Calculated properties

When unstrained Co2B (tetragonal CuAl2-type, I4/mcm) is measured, the ordered moment is 0.8 μB (for Co). According to PBEsol, Co$_2$B [I4/mcm, tetragonal] (+0.8% isotropic strain within the (001) plane) has a density of states within about 0.2 eV of the Fermi energy of 1.111 states/eV per atom, a degree of spin polarisation around E$_F$ of -50.37 %, a maximum local spin moment of 0.950 μB, a strain-induced change in total energy of 1.748 meV per atom and a mean in-plane normal stress in the tension-positive convention of 3.780 GPa.